First-principles data

PBEsol+U+V gives orthorhombic Sr2MnInO5 in Ima2 (element: Mn) a mean Hubbard parameter U from linear-response calculations of 7.02 eV, an average metal–ligand intersite Hubbard V from linear response of 1.38 eV and a PBEsol+U+V d-orbital weight at the VBM of 0.0 %.

r²SCAN+U gives hexagonal KCoAsO4 in P63 a ρ_calc of 3.45 g/cc and an E_hull (compound itself excluded from the hull) of 35 meV atom⁻¹.

r2SCAN gives tetragonal Co2BeSi2 in P-4c2 a magnetic moment of 0.00 μ_B/atom.

r²SCAN+U gives MgMnHF3 in Cc a ρ_calc of 3.32 g/cc.

r2SCAN predicts that orthorhombic Y2PtGe6 in Amm2 has a magnetic moment of 0.00 μ_B/atom.

PBE gives tetragonal NiPd2Pt in I4/mmm a calculated VBM–CBM gap of 0.00 eV.

AFQMC on cohesion (with the RPA's size correction) predicts that Li3As in P63/mmc has an AFQMC cohesive energy of 2.79 eV atom⁻¹ and a ratio of the correlation contribution to the total cohesive energy of 40 %.

r2SCAN gives trigonal SrTi(BO3)2 in P-31c an average volume per atom of 11.3 Å³ per atom.

r²SCAN+rVV10 predicts that KSbS2 in C2/c has a magnetic moment of 0.00 μ_B/atom.

r2SCAN predicts that cubic Cu3MgScS4 in P-43m has a magnetic moment of 0.00 μ_B/atom.

HSE06 gives delafossite AgRhO2 a calculated VBM–CBM gap of 2.11 eV. Experiment gives it a band gap of 1.7 eV (powder, diffuse reflectance).

r²SCAN+rVV10 predicts that Ta14Re2PdSe2 in I4/mmm (no spin) has an E_f of -0.31 eV atom⁻¹.